Computed values

Q: What does DFT (r2SCAN) give for ZrGaAl₂(112) (P4/mmm)?
A: The E_vac − E_F is 4.25 eV.

Task: estimate the r2SCAN+rVV10 result for Al₈Cr₇Se₂₀ (R3m).
Answer: atomic volume 22.6 Å^3/atom

Task: estimate the DFT (r2SCAN) result for MnCo₇(100) (Fm3̄m).
Answer: surface energy 2.36 J/m^2

Task: estimate the the study of doping limits (r2SCAN, against HSE06's band edges) result for CdSe₂ (Pbca).
Answer: p-type doping limit above the VBM -0.34 eV and CBM energy minus n-type Fermi-level pinning energy 0.51 eV

Task: estimate the r2SCAN+U, scaled to measurement result for Ca₂LaYGa₂O₈ (P2₁/m).
Answer: r2SCAN+U-derived photon energy of Mn(II) emission 1.88 eV

Q: What does DFT (r2SCAN) give for Ni₂CuSi (I4/mmm)?
A: The shear modulus is 58 GPa.

Task: estimate the r2SCANh result for CaAlSi₂ (P3̄m1).
Answer: mean E_vac for a set of vacancies 1.26 eV

Q: What does r2SCAN+rVV10 give for PbSnP4N8 (Cm)?
A: The net magnetic moment μ is 0.00 Bohr magnetons per atom.

Task: estimate the DFT (r2SCAN) result for Er3Ru2GaGe2 (Cmc21).
Answer: shear modulus 54 GPa and Young modulus 140 GPa

Q: What does r2SCAN+U give for HfV₁₅O₄₀ (I4)?
A: The atomic volume is 12.6 Å^3/atom.

Q: What does r2SCAN+rVV10 give for CsCuZrTe₃ (Cmcm)?
A: The atomic volume is 31.9 Å^3/atom.

Task: estimate the DFT (r2SCAN) result for RbSc₃Th₂Se₆(011̄3) (P3̄m1).
Answer: E_vac − E_F 2.85 eV

Q: What does DFT (r2SCAN) give for ScHf3N5 (Cm)?
A: The enthalpy of formation is -1.92 eV atom⁻¹.

Task: estimate the DD-RSH-CAM with spin-orbit coupling result for YInAl2O6 (Pmc21).
Answer: calculated electronic band gap 6.19 eV

Task: estimate the DFT (r2SCAN) result for Ir₂SnTe (P6̄m2).
Answer: enthalpy of formation -0.11 eV atom⁻¹

Q: What does revTPSS give for Ni₄Ga₂AlSi₄P (P4̄2m)?
A: The atomic volume is 13.4 Å^3/atom.

Q: What does DFT (r2SCAN) give for BaSi2S5 (R-3c)?
A: The atomic volume is 25.3 Å^3/atom.

Q: What does fully quasi-harmonic phonons in HSE06+D3 (with r2SCAN's k-mesh correction) give for orthorhombic AgGaS₂?
A: The α_V/3 (300 K, full QHA, HSE06) is 6.5 10⁻⁶/K.
Experimentally, AgGaS2 (chalcopyrite, I-42d) has a linear thermal expansion coefficient of 3.33 10⁻⁶/K (301 K, average over axes, X-ray powder diffraction).

Q: What does r2SCAN+U give for La₁₅AgCu₁₆O₄₈ (Cm)?
A: The highest magnetic moment on any atom is 0.81 Bohr magnetons and the μ_0M is 0.00 T.

Task: estimate the the study of adsorption in HSE06+D4 (starting from r2SCAN's structures) result for Zr₄N(010) (Cmce).
Answer: ΔE_H* (HSE06+D4) -1.22 eV, ΔE_N* (HSE06+D4) -2.48 eV and ΔE_H* − ΔE_N* at the HSE06-D4 level 1.26 eV

Q: What does DFT (r2SCAN) give for the (010) surface of SiSBr2 (C2/c)?
A: The surface energy is 0.03 J/m^2.

Q: What does DFT (r2SCAN) give for La₅RuS₄ (I4/m)?
A: The atomic volume is 26.1 Å^3/atom.

Q: What does hybrid DFT (HSE06) give for SbAsO4 (C2221)?
A: The atomic volume is 16.3 Å^3/atom.
Experimentally, SbAsO4 (P21/m) has a volume of 14.65 Å³/atom (diffraction).

Q: What does hybrid DFT (HSE06) give for La₂(CO₃)₃ (R3̄c)?
A: The enthalpy of formation is -2.34 eV atom⁻¹.
In experiments on La2(CO3)3 (phase not stated), the formation enthalpy is -750.9 kcal/mol, or -2.326 eV/atom (298 K).